Calculated properties

Task: estimate the HSE06 result for ordered Bi2Mo0.5W0.5O6 (#8).
Answer: theoretical energy band gap 2.69 eV
Experiment gives Bi2Mo0.5W0.5O6 (alloy, Pca21) a band gap of 2.59 eV (diffuse reflectance).

Q: What does HSE06 give for a (100)-oriented ordered AgIn0.5Ga0.5SeTe surface (#5) (6.2 Å film) (remark: doubtful: the cells may differ in a second way, such as a distortion that only some of them made, so their differences needn't come from the stated change)?
A: The theoretical energy band gap is 1.60 eV.